DFT results

formula; symmetry; case; theory; remark; result; observed
La2SnO5; Pnma; -; r2SCAN; -; volume 15 Å³/atom; -
Zr4InSr23O32; Cmmm, orthorhombic; -; r2SCAN0; the magnetic order is undecided; "largest atomic moment 0.23 μB; magnetisation 0.01 T"; -
B20 RuGe(221) surface; -; -; r2SCAN; may be polar; surface energy 1.9 J/m2; -
ordered W0.9375Mo0.0625Rh3; Fmm2, orthorhombic; -; r2SCAN; -; net magnetic moment 0.0 μB/atom; -
rhombohedral Cr2Se3; R-3, rhombohedral; -; r2SCAN; -; volume 20 Å³/atom; volume 19.49 Å³/atom (diffraction)
SrGeO3; P-1; -; HSE06; -; net magnetic moment 0.0 μB/atom; -
AlFe5Mn2(01-12) surface; R-3m, rhombohedral; -; r2SCAN; -; surface energy 2.1 J/m2; -
PtFe5(001) surface; Cmmm, orthorhombic; -; r2SCAN; -; surface energy 2.4 J/m2; -
CoTe2O5; Pnma; (011) surface; r2SCAN+U; -; "adsorption energy of H2O on a metal or metalloid ion -0.60 eV; adsorption energy of NH3 on a metal or metalloid ion -0.69 eV; adsorption energy of H2O on a metal or metalloid ion less that of NH3 0.09 eV"; -
IrAl8Cd15Ag8O32; I-4, tetragonal; -; r2SCAN; the magnetic order is undecided; net magnetic moment 0.0 μB/atom; -
AlTa12; R-3m, rhombohedral; -; r2SCAN; -; formation energy 0.1 eV/atom; -
Ni4Hf3As4; Immm, orthorhombic; -; r2SCAN+rVV10; -; "density 10.95 g/cm³; energy above competing phases 72 meV/atom; cohesive energy 5.47 eV/atom; states at Fermi level 0.39 per eV per atom"; -
IrV2B2(221) surface; Pnnm, orthorhombic; -; r2SCAN; -; surface energy 2.8 J/m2; -
scheelite-type VHoO4; -; -; HSE06; 4f levels left out; computed band gap 4.3 eV; VHoO4 (I41/amd): band gap 3.79 eV (optical absorption)
CuRuHf4(311) surface; F-43m, cubic; -; r2SCAN; -; surface energy 2.1 J/m2; -
CdC2S2O6F6; R-3, rhombohedral; -; HSE06+D3; -; computed band gap 7.2 eV; -